{"formula": "isolated system of one neutral argon atom and one neutral tin atom", "case": "lowest electronic state found, relative to the separated-atom limit", "xc": "scalar-relativistic MP2", "remark": "not checked against measurements", "interaction energy (0.25 Å apart) [eV]": 9402.2, "interaction energy (0.3 Å apart) [eV]": 6282.3, "interaction energy (0.35 Å apart) [eV]": 4253.9, "interaction energy (0.4 Å apart) [eV]": 2987.8, "interaction energy (0.45 Å apart) [eV]": 2172.0, "interaction energy (0.5 Å apart) [eV]": 1623.8}
{"formula": "amorphous Si3N4 surface with 4.3 NH2 nm⁻² and 4.3 NH nm⁻²", "case": "bis(ethylcyclopentadienyl)ruthenium adsorbed on a full inhibitor layer of methanesulfonic acid (bound by MeSO3H + NH2* → CH3SO3* + NH3; 3.4 per nm²), less one molecule per cell,, slab cell with a surface area of 1.16 nm²", "xc": "HSE06-D3(BJ)//r²SCAN+rVV10", "remark": "not checked against measurements; one patch of a glass that a learned potential made; the slab has a lower form", "molecular adsorption energy (negative if bound) [eV]": -0.98}
{"formula": "two-layer H-MoTe2 slab with parallel orientation and AbA-BcB stacking order", "case": "0.5 GPa out-of-plane compression, bottom-to-top site notation, anions capitalized", "xc": "LDA", "remark": "not checked against measurements", "interlayer spacing between the facing atomic planes [Å]": 3.257, "electrostatic potential step (vacuum above minus below) [mV]": -77.9, "interlayer shear mode of rigid layers [cm-1]": 19.9, "interlayer breathing mode of rigid layers [cm-1]": 28.4, "splitting of the top two valence bands at K [meV]": 95, "mean electrostatic potential at the upper layer's atoms minus the lower's [mV]": -72.3}
{"formula": "the gas-phase reaction MoOCl4 + SiH(OSiH3)3 → MoH(O)Cl3 + SiCl(OSiH3)3", "case": "second reactant: a molecular model of a hydride; surface modeled: silica", "xc": "transition-state theory with Eckart tunneling on ωB97M-V//ωB97X-D3(BJ)", "remark": "not checked against measurements; part of the path wasn't followed, so the barrier may be higher", "log10 of the reaction probability per collision (100 °C, high-pressure limit)": -14.7, "log10 of the reaction probability per collision (200 °C, high-pressure limit)": -13.0, "log10 of the reaction probability per collision (300 °C, high-pressure limit)": -11.9, "log10 of the reaction probability per collision (400 °C, high-pressure limit)": -11.1}
{"formula": "O3 adsorbed on aminated monoclinic HfO2(001), with 3.8 bridging NH2 and 3.8 bridging OH per nm²", "case": "coverage 0.95 per nm², reacted: split into O2H (with H from the surface, on Hf) and NOH2 (with NH2 from the surface, unbound), 1 O-O bond opened", "xc": "ωB97M-V//r²SCAN+rVV10", "remark": "not checked against measurements; the surface is metastable, as it has a lower form; other products may be lower", "reactive adsorption energy from the gas (negative if exothermic) [eV]": -1.13}
{"formula": "hydrogen at the coincidence-lattice interface between Ru(0001) and the N-terminated (0001) face of WC-type TaN", "case": "solute coverage 1 atom per 1.01 nm², 16:13 coincidence cell, 13.9° rotation, TaN strained 2.2% and 2.2%", "xc": "RPBE", "remark": "not checked against measurements; an idealized interface, with no sites tried inside the TaN", "segregation energy from an interstitial site in bulk Ru (negative if bound) (most stable site) [eV]": 0.03}
{"formula": "t-Hf0.5Zr0.5O2 (110) slab in vacuum (P42/nmc, 2 cation layers)", "case": "(a, b, c) = (3.6, 3.6, 5.2) Å for indexing, Hf/Zr/Hf/Zr plane sequence, bare slab, symmetry-restricted", "xc": "r²SCAN on r²SCAN+rVV10 geometries", "remark": "not checked against measurements; keeps its phase only while its symmetry is held", "surface energy (mean of both faces) [J/m²]": 3.02, "energy relative to the bulk monoclinic (P21/c) phase [meV per cation]": 2582.0, "magnitude of the difference between its faces' vacuum levels [eV]": 0.00}
{"formula": "amorphous 1:3:2 indium-gallium-zinc oxide", "case": "Zn atom (bonded to 4 O; 3.77 Å from the defect) (the lower in coupling of 2 such) at an O vacancy holding two H (charge 0; as two H on metals; the missing O was bonded to 2 Ga and 1 Zn; nearest metals Ga at 1.7 Å, Zn at 2.0 Å, Ga at 2.0 Å, Ga at 3.1 Å and In at 3.4 Å)", "xc": "HSE06 on r²SCAN geometries", "remark": "such values missed their lab check; a learned potential made the glass; the sign means little, as η is near 1", "quadrupole coupling C_Q of ⁶⁷Zn [MHz]": 17.7}
{"formula": "α-Al2O3", "case": "Cu_{Al}, most stable configuration of each charge state", "xc": "HSE06", "remark": "the supercell may bias an open shell's anisotropy; not checked against measurements", "slope of the formation energy with tensile biaxial strain in the (001) plane (charge 0) [meV/%]": -59, "slope of the formation energy with tensile strain under uniaxial stress along [100] (charge 0) [meV/%]": -21}
{"formula": "reaction MoO2Cl2(g) + 10 SiH3Cl(g) → MoSi2(s) + 6 SiCl2(g) + 2 SiO(g) + 15 H2(g)", "xc": "CCSD(T) with measured sublimation enthalpies and rev-vdW-DF2's formation energy of the solid", "reaction enthalpy at 298 K [eV]": 7.17}
{"formula": "bare amorphous InGaZnO4", "case": "surface O atom (bonded to Ga and In, and to Cl of the adsorbate; 0.1 Å above the adsorbate-free surface's top heavy atom) beside reacted ClF3 (split into ClF2 (on In and O) and F (on Zn)), coverage 0.86 per nm²", "xc": "r²SCAN on r²SCAN+rVV10 geometries", "remark": "one small patch, and a learned potential made the glass; other products may be lower", "Bader charge of O (ground state) [e]": -0.87}
{"formula": "4H-SiC(0001) with all other sites capped by H", "case": "reaction NH3(g) → NH2* + H* (dissociative adsorption) at two neighbouring top atoms (bare Si and bare Si), lateral cell area of 0.98 nm²", "xc": "transition-state theory on ωB97M-V//r²SCAN+rVV10", "remark": "r2SCAN+rVV10 missed its lab check on barriers; a spin crossing wasn't calculated", "log10 of the rate constant of crossing the barrier in s⁻¹ (from the adsorbed state, 1100 °C)": 12.5, "log10 of the rate constant of crossing the barrier in s⁻¹ (from the adsorbed state, 1350 °C)": 12.6, "log10 of the rate constant of crossing the barrier in s⁻¹ (from the adsorbed state, 1600 °C)": 12.7}
{"formula": "Ru monomer at an A step (square microfacet) on Ru(0001), with Ag at every third edge site", "xc": "PBEsol", "remark": "the same calculation in r2SCAN+rVV10 missed its lab check on metal adatoms; the adatom is metastable, as it's lower once it enters or rearranges the surface; the added element's arrangement is assumed", "adsorption energy at the step's foot, from the free atom (negative if bound) [eV]": -7.424}
{"formula": "Si32C16O48H32 supercell representing OSG (SiCOH) with one CH2 bridge per three oxygen bridges", "case": "one Ne atom, TS at the diffusion bottleneck of one supercell, ring containing 8 Si, 2 C and 6 O, centred 1.51 Å from the nearest atom of the undistorted network, closest approach Ne···H 2.34 Å", "xc": "r²SCAN+rVV10", "remark": "the glass is a bond-switching model", "harmonic wavenumber of the guest with the glass held still (highest mode) [cm-1]": 210, "harmonic wavenumber of the guest with the glass held still (2nd highest mode) [cm-1]": 100}
{"formula": "GaAs", "sg": "F-43m", "case": "C substituting for Ga at the (111) coherent twin boundary, rotational twin, +1 charge state, energy zero at its bulk site on the lower-energy side of the polar interface", "xc": "r²SCAN (VASP)", "remark": "not checked against measurements; uncertain by about 0.005 eV from the potential step across the fault", "site energy (1.2 Å from the fault's middle towards the anion face, in hexagonal stacking) [eV]": 0.030, "site energy (2.0 Å from the fault's middle towards the cation face, in cubic stacking) [eV]": -0.036, "site energy (4.5 Å from the fault's middle towards the anion face, in cubic stacking) [eV]": 0.015, "site energy (5.3 Å from the fault's middle towards the cation face, in cubic stacking) [eV]": -0.005}
{"formula": "gas-phase reaction Mo(CO)5 + cyclo[NHSiH2NHSiH2] → MoH(cyclo[NSiH2NHSiH2])(CO)5", "case": "second reactant: a molecular model of a silazane ring of two Si; surface modeled: silicon nitride", "xc": "ωB97X-D3(BJ)", "remark": "a structure keeps a stray imaginary mode", "reaction entropy at 298 K and 1 bar [J/(mol K)]": -150.0, "zero-point contribution to the reaction enthalpy [kJ/mol]": -7.9}
{"formula": "I-elimination step cyclo[CH(SiI2)CHCHCHCH]* → cyclo[CH(SiI)CHCHCHCH]* + I* on a CoSi(100) slab with Co/Si termination", "xc": "harmonic transition-state theory on rev-vdW-DF2", "remark": "this method missed its lab check on barriers; a bond is so stretched that an adsorbate may be little more than its pieces", "log10 of the forward rate constant in s⁻¹ (200 °C)": 8.1, "log10 of the forward rate constant in s⁻¹ (300 °C)": 8.8, "log10 of the forward rate constant in s⁻¹ (400 °C)": 9.3}
{"formula": "methylated a-SiO2 (SiOCH model) with 2.8 Si-CH3 and 1.4 OH per nm²", "case": "butanethiol adsorbed, slab cell with a surface area of 1.45 nm²", "xc": "transition-state theory on HSE06-D3(BJ)//r²SCAN+rVV10", "remark": "not checked against measurements; one patch of a glass that a learned potential made; the slab may have a lower form", "Arrhenius activation energy of molecular desorption (250 °C) [eV]": 0.76, "log10 of the rate constant of molecular desorption in s⁻¹ (150 °C)": 7.9, "log10 of the rate constant of molecular desorption in s⁻¹ (250 °C)": 9.6, "log10 of the rate constant of molecular desorption in s⁻¹ (350 °C)": 10.8, "log10 of the rate constant of molecular desorption in s⁻¹ (450 °C)": 11.6}
{"formula": "P42/nmc tetragonal Hf0.5Zr0.5O2, Y on 12.5% of cation sites, compensating O vacancies on 3.12% of O sites", "case": "polar-phase (001) in-plane lattice, ε_∥ = -2%, this phase in its lowest-energy epitaxial orientation, single quasirandom Hf14Zr14Y4O62 supercell", "xc": "r²SCAN+rVV10", "remark": "this method missed its lab check", "mean static permittivity (at fixed strain)": 30.1, "static permittivity normal to the film (at fixed strain, with its fourfold axis along the film's normal)": 23.2, "lowest principal static permittivity (at fixed strain)": 23.1, "middle principal static permittivity (at fixed strain)": 32.0, "highest principal static permittivity (at fixed strain)": 35.1}
{"formula": "gamma-ZrH", "case": "geometry optimized at the r²SCAN level", "xc": "LAK", "mean Fermi velocity [×10⁵ m/s]": 4.62}
{"formula": "amorphous Ga-Zn oxide (Ga:Zn = 2:1)", "case": "O atom (neighbours Ga at 1.79 Å (which has 4 O), Zn at 1.93 Å (4 O), Zn at 1.98 Å (5 O); 2.39 Å from the defect) at interstitial H (charge 0; as H on metal; nearest metals Zn at 1.7 Å, Ga at 1.9 Å, Ga at 2.6 Å, Zn at 2.8 Å and Ga at 3.4 Å)", "xc": "HSE06 on r²SCAN geometries", "remark": "a learned potential made the glass; the structure isn't a minimum in HSE06; this form is never the stable one in HSE06", "isotropic ¹⁷O hyperfine coupling [MHz]": -36.0, "principal ¹⁷O hyperfine value (smallest in size) [MHz]": -23.2, "principal ¹⁷O hyperfine value (middle in size) [MHz]": -23.4, "principal ¹⁷O hyperfine value (largest in size) [MHz]": -61.5}
{"formula": "LiGa", "sg": "Fd-3m", "xc": "PBEsol", "lattice constant a [Å]": 6.155, "measured": "a = 6.169 Å (diffraction)"}
{"formula": "oxygen vacancy near the a-HfO2/a-Al2O3 interface", "case": "site in the amorphous Al2O3 film, 5.1 Å off interface 2, CN = 3 (Al)", "xc": "HISS", "remark": "one site in one model; not converged with the cell's size; a lower structure may be missing; the same calculation in HSE06 missed its lab check", "transition level above valence band of amorphous HfO2 (+2/0) [eV]": 4.12}
{"formula": "Hf0.5Zr0.5O2:(V,N) in the polar Pca2₁ phase, 6.25% cation-site V and 3.12% anion-site N", "case": "σ = 0, single SQS configuration, Hf15Zr15V2O62N2", "xc": "PBEsol", "remark": "not checked against measurements", "mean optical permittivity": 5.57}
{"formula": "c-Si", "case": "H_{i}-Ag_{Si} complex, charge -1, spin 1/2, about Cs symmetry, nucleus: Si with 3 Si at 2.32 to 2.36 Å and 1 Ag at 2.46 Å, with the most spin, mean of 2 alike", "xc": "DD-PBE0 on HSE06 geometries", "remark": "not fully relaxed; the isotropic part lacks core polarization", "isotropic ²⁹Si hyperfine coupling a [MHz]": -114, "axial ²⁹Si hyperfine coupling b (A∥ = a + 2b) [MHz]": -23.7}
{"formula": "the reaction BCl3* → BCl2* + Cl* on Ni(111)", "xc": "harmonic transition-state theory on rev-vdW-DF2", "remark": "this method missed its lab check on barriers", "log10 of the forward rate constant in s⁻¹ (200 °C)": 12.0, "log10 of the forward rate constant in s⁻¹ (300 °C)": 12.1, "log10 of the forward rate constant in s⁻¹ (400 °C)": 12.2, "log10 of the backward rate constant in s⁻¹ (300 °C, per site at unit coverages)": 5.4, "log10 of the reaction probability per collision from the gas (300 °C)": 0.0}
{"formula": "I⁻ formation from gaseous GeHI2 by electron-induced ion-pair dissociation, leaving GeHI⁺", "xc": "r²SCAN-D4//ωB97X-D3(BJ)", "remark": "not checked against measurements", "thermochemical threshold energy at 0 K [eV]": 7.43}
{"formula": "vacancy-compensated Ba-doped HfO2 (monoclinic, P21/c) with 3.12% Ba on cation sites and 1.56% vacancies on O sites", "case": "σ = 0, single SQS configuration, Hf31BaO63", "xc": "r²SCAN+rVV10", "remark": "not checked against measurements", "Hill bulk modulus [GPa]": 178, "Hill shear modulus [GPa]": 99}
{"formula": "amorphous GaZnO_x (Ga/Zn = 5/1)", "case": "O atom (bonded to 3 Ga; 3.02 Å from the defect) at an O vacancy (charge 0; the missing O was bonded to 3 Ga; nearest metals Ga at 1.5 Å, Ga at 1.6 Å, Ga at 2.2 Å, Ga at 3.4 Å and Ga at 3.7 Å)", "xc": "HSE06 on r²SCAN geometries", "remark": "such values missed their lab check; a learned potential made the glass", "quadrupole coupling C_Q of ¹⁷O [MHz]": 5.00}
{"formula": "F-transfer step from adsorbed CHC(CF)O to the Cu(111) surface, CHC(CF)O* → CHC(C)O* + F*", "xc": "rev-vdW-DF2", "remark": "not checked against measurements", "reaction energy (each species adsorbed separately) [eV]": 0.05}
{"formula": "otherwise H-covered Si(001) with a (2×1) reconstruction", "case": "reaction SiH2Cl2(g) → SiH2Cl* + Cl* (dissociative adsorption; SiH2Cl goes to the Sn atom and Cl to the Si atom) at the two atoms of one dimer (bare Si and bare Sn), lateral cell area of 2.36 nm²", "xc": "rev-vdW-DF2//r²SCAN+rVV10", "remark": "not checked against measurements", "adsorption energy before reaction (negative if bound) [eV]": -0.41, "reaction energy (from the separated reactants to the product) [eV]": -1.58}
{"formula": "the gas-phase dissociation Ru(allyl)Br(CO) → Ru(allyl)Br + CO", "xc": "r²SCAN-D4//ωB97X-D3(BJ)", "remark": "not checked against measurements", "bond dissociation energy at 0 K [eV]": 2.37}